Simulation summary

TiPtO4 (space group I41md); SG4; computed band gap: 0.62 eV
Hf3Mn2In (space group Cmmm); HSE06; computed band gap: 0.00 eV
BaCa5Ga2O2 (space group I4/mmm); PBEsol; computed band gap: 0.00 eV
SrO2 (space group Immm), ε = +2% along [100], all other strain components zero; HSE06; computed band gap: 4.24 eV
hexagonal Ni3Sn, -1.6% (10-10) biaxial strain; HSE06; computed band gap: 0.00 eV; vs measured: unstrained Ni3Sn (P63/mmc): band gap 0 eV (metallic, no gap)
ScAlCO (space group P63mc), ε_[1-100] = -1.6%, uniaxial; WC; computed band gap: 1.02 eV
RbKCa2As2 (space group P4mm); HSE06; computed band gap: 2.00 eV
BaCu2GeS3Se (space group P1), -2% (100) biaxial strain; r²SCAN+D3(BJ); computed band gap: 0.72 eV
MgCdSi2As4 (space group I-4); PBE0-1/3; computed band gap: 2.95 eV
Y2AsN (space group P4/mmm), at p = 10 GPa; HSE12; computed band gap: 0.00 eV
CsAcSeTe (space group R3m); DSH; computed band gap: 3.37 eV
Rb2K2BeAsP (space group R3m), -3% uniaxial strain along [11-20]; r²SCAN0; computed band gap: 2.33 eV
La3FeBi (space group R3m); HSEsol+SOC; computed band gap: 0.00 eV
Sc3Ir2In3 (space group P-62m), using the Ti3Ir2In3 cell parameters; HSE06; computed band gap: 0.00 eV
CaHg2Zn2Te5 (space group R3m); PBE0-1/3; computed band gap: 2.14 eV
FePd (space group I41/amd); HSE06; computed band gap: 0.00 eV
pyrochlore Lu2Ti2O7, ε_[001] = +0.5%, uniaxial; DD-RSH-CAM; computed band gap: 5.46 eV
Al3N2As (space group I-4m2); HSE06 (remark: doubtful); computed band gap: 0.25 eV
WPt5 (space group P-62m), at p = 1.5 GPa; HSE06; computed band gap: 0.00 eV
In2Ga3P4Sb (space group R3m), +1.6% biaxial strain parallel to (0001), zero out-of-plane strain; SOGGA; computed band gap: 0.00 eV
SiGe5Sb8 (space group Cc); HSE06; computed band gap: 0.00 eV
SrMg2AsSb (space group P3m1); HSE06; computed band gap: 1.53 eV
SnSc4Se7 (space group P-3m1); HSE06; computed band gap: 1.24 eV
Sc2Ga3N5 (space group Imm2), using the Sc2Al3N5 cell parameters; HSE06; computed band gap: 3.65 eV
CsKPdCl4 (space group Pmmm); TM; computed band gap: 1.66 eV
V4MoAl (space group P4/mmm), at p = 4 GPa; HSE06; computed band gap: 0.00 eV
HgAs2 (space group Fmmm); sX-LDA; computed band gap: 0.00 eV
Cu2CdSiS2Te2 (space group C2), -1% uniaxial strain along [001]; r2SCAN; computed band gap: 1.01 eV
Li2MgCl4 (space group Cmmm); HSE06; computed band gap: 7.32 eV
Ga8SbP7 (space group F-43m); LDA; computed band gap: 0.69 eV
Cd2Zn2SeS3 (space group C2); HSE06; computed band gap: 2.34 eV
YPd2AgGa2 (space group P-3m1); r²SCAN+SOC; computed band gap: 0.00 eV